DFT results

PBE predicts that KMnS2 in C2/c (+1.6% uniaxial strain along [100]) has a lattice constant a of 7.231 Å, a lattice constant b of 11.43 Å, a lattice constant c of 5.240 Å, a density of 2.620 g/cm³, a mean distance to the nearest neighbour of 2.469 Å and a shortest distance from K to its first shell of neighbours of 3.326 Å.
PBEsol predicts that Ge2Si in Imm2, orthorhombic (pressurized to 4 GPa) has a lattice constant a of 3.892 Å, a lattice constant b of 11.65 Å, a lattice constant c of 5.486 Å, a density of 4.627 g/cm³ and a mean distance to the nearest neighbour of 2.368 Å.
r2SCAN gives Ag2V3S6Te in P-62m a lattice constant a of 5.532 Å, a lattice constant c of 8.038 Å, a density of 5.368 g/cm³ and a mean distance to the nearest neighbour of 2.399 Å. Experiment gives Ag2V3S6Te (P-62m) a = 5.535, c = 8.025 Å (293 K, X-ray diffraction).
PBE+D3(BJ) gives Sn2S3Se in P3m1, trigonal (pressurized to 4 GPa) a lattice constant a of 3.657 Å, a lattice constant c of 10.99 Å, a density of 5.381 g/cm³, a mean distance to the nearest neighbour of 2.587 Å, a shortest distance from Se to its first shell of neighbours of 2.668 Å and a longest distance from Se to its first shell of neighbours of 2.668 Å.
PBE gives ZnZr2NiIn in Cmmm, orthorhombic (pressurized to 5 GPa) a lattice constant a of 10.12 Å, a lattice constant b of 10.25 Å, a lattice constant c of 3.413 Å, a density of 7.904 g/cm³, a mean distance to the nearest neighbour of 2.606 Å and a shortest distance from Zr to its first shell of neighbours of 2.570 Å.
PBE+D3(BJ) predicts that AlB7N8 in P-6m2, hexagonal has a lattice constant a of 2.611 Å, a lattice constant c of 26.26 Å, a density of 2.299 g/cm³ and a mean distance to the nearest neighbour of 1.508 Å.
PBE predicts that LuSc2N3 in Immm, orthorhombic (uniaxial strain ε = +0.8% along [001]) has a lattice constant a of 3.251 Å, a lattice constant b of 4.606 Å, a lattice constant c of 9.844 Å, a density of 6.915 g/cm³, a mean distance to the nearest neighbour of 2.276 Å and a shortest distance from N to its first shell of neighbours of 2.263 Å.
PBE+U predicts that Ag2FeSi2O6 in Fdd2, orthorhombic has a lattice constant a of 7.992 Å, a lattice constant b of 21.84 Å and a lattice constant c of 7.197 Å.
PBE predicts that CaNi4B in P6/mmm, hexagonal has a lattice constant a of 5.028 Å and a lattice constant c of 6.839 Å. When it is measured, a = 5.066, c = 6.844 Å (diffraction).
PBEsol gives Sc3Co2Si3 in Cmcm, orthorhombic (pressurized to 5 GPa) a lattice constant a of 3.852 Å, a lattice constant b of 9.724 Å, a lattice constant c of 12.55 Å, a density of 4.761 g/cm³, a mean distance to the nearest neighbour of 2.423 Å and a shortest distance from Si to its first shell of neighbours of 2.234 Å.
PBE+D3(BJ) gives TiF2Br2 in Cmmm, orthorhombic a lattice constant a of 3.911 Å, a lattice constant b of 16.06 Å, a lattice constant c of 3.907 Å, a density of 3.324 g/cm³ and a mean distance to the nearest neighbour of 2.134 Å.
PBE+D3(BJ) predicts that Bi-2212 (Bi2Sr2CaCu2O8) in I4/mmm, tetragonal has a lattice constant a of 3.724 Å, a lattice constant c of 30.97 Å, a density of 6.869 g/cm³ and a mean distance to the nearest neighbour of 2.154 Å. In experiments on Bi2Sr2CaCu2O8 (I4/mmm), a = 3.814 Å (Bi2212, approximate, pseudo-tetragonal cell) and the density is 6.5 g/cm³ (Bi-2212, approximate value, X-ray density).
rVV10 predicts that Ga2AlBN4 in Cm, monoclinic has a lattice constant a of 14.57 Å, a lattice constant b of 2.977 Å, a lattice constant c of 5.246 Å, a density of 3.646 g/cm³, a mean distance to the nearest neighbour of 1.690 Å and a β of the conventional cell of 111.0 °.
PBE gives molybdenum mononitride in P6_3/mmc, hexagonal (pressurized to 8 GPa) a lattice constant a of 2.837 Å, a lattice constant c of 11.35 Å, a density of 9.234 g/cm³, a mean distance to the nearest neighbour of 2.151 Å, a shortest distance from Mo to its first shell of neighbours of 2.136 Å and a longest distance from Mo to its first shell of neighbours of 2.198 Å. In experiments on MoN (hexagonal) at ambient pressure, the density is 9.2 g/cm³ (298 K).
PBEsol predicts that GeSi3 in P2/m, monoclinic (+2.4% equibiaxial strain in (001)) has a lattice constant a of 6.543 Å, a lattice constant b of 3.971 Å, a lattice constant c of 6.616 Å, a density of 3.031 g/cm³, a mean distance to the nearest neighbour of 2.375 Å and a shortest distance from Ge to its first shell of neighbours of 2.418 Å.
PBEsol gives Ta6CN2 in P312 a lattice constant a of 5.299 Å, a lattice constant c of 4.909 Å, a density of 15.66 g/cm³ and a mean distance to the nearest neighbour of 2.152 Å.
PBE gives Hf3V2Ga6 in Pmmn, orthorhombic a lattice constant a of 5.392 Å, a lattice constant b of 8.846 Å and a lattice constant c of 7.779 Å.
PBE+U gives K2SrCo2F8 in R-3m a lattice constant a of 6.152 Å and a lattice constant c of 20.85 Å.
PBEsol predicts that CdInAlO4 in R3m, rhombohedral (uniaxial strain ε = -2% along [11-20]) has a lattice constant a of 3.325 Å, a lattice constant c of 27.14 Å, a density of 6.192 g/cm³, a mean distance to the nearest neighbour of 1.994 Å, a shortest distance from Al to its first shell of neighbours of 1.847 Å and a longest distance from Al to its first shell of neighbours of 1.920 Å.
PBEsol gives α-aluminium orthophosphate (uniaxial strain ε = +1.5% along [11-20]) a lattice constant a of 4.996 Å, a lattice constant c of 11.01 Å, a density of 2.530 g/cm³, a mean distance to the nearest neighbour of 1.570 Å, a shortest distance from O to its first shell of neighbours of 1.534 Å and a longest distance from O to its first shell of neighbours of 1.536 Å. Measurements on unstrained AlPO4 (berlinite (α-quartz type), P3121) find a = 4.942, c = 10.97 Å (298 K, X-ray diffraction). Measurements on unstrained AlPO4 (hexagonal, P3121) find a density of 2.59 g/cm³ (298 K).
PBEsol gives SrAl2HfO6 in P4/mmm (at 15 GPa) a lattice constant a of 3.598 Å, a lattice constant c of 7.201 Å, a density of 7.412 g/cm³, a mean distance to the nearest neighbour of 1.936 Å, a shortest distance from Hf to its first shell of neighbours of 2.392 Å and a longest distance from Hf to its first shell of neighbours of 2.544 Å.
PBEsol gives SnGe3SSe3 in Pmm2, orthorhombic (pressurized to 4 GPa) a lattice constant a of 3.877 Å, a lattice constant b of 5.532 Å, a lattice constant c of 7.827 Å, a density of 5.991 g/cm³, a mean distance to the nearest neighbour of 2.674 Å and a shortest distance from Se to its first shell of neighbours of 2.647 Å.
PBEsol predicts that Sr2SnZrO6 in Pmm2, orthorhombic (pressurized to 8 GPa) has a lattice constant a of 4.044 Å, a lattice constant b of 8.037 Å, a lattice constant c of 4.052 Å, a density of 6.066 g/cm³, a mean distance to the nearest neighbour of 2.160 Å and a shortest distance from Sn to its first shell of neighbours of 1.988 Å.
PBEsol predicts that GaAlN2 in Pmc2_1, orthorhombic has a lattice constant a of 3.148 Å, a lattice constant b of 5.441 Å, a lattice constant c of 5.097 Å, a density of 4.745 g/cm³ and a mean distance to the nearest neighbour of 1.905 Å.